Computed values

CHGNet 0.3.0 (machine-learned potential) run on C15 Al₂Ca, 1 GPa finished: cell volume per atom = 21 Å³/atom [experimental value: Al2Ca (Fd-3m) at ambient pressure: volume 21.49 Å³/atom (diffraction)]
r²SCAN run on VTiSi2 [Cmmm], +3% uniaxial strain along [001], other dimensions held finished: mean nearest-neighbour (NN) spacing = 2.551 Å, shortest Si–neighbor distance in the first coordination shell = 2.522 Å, longest Si bond length in the first coordination shell = 2.905 Å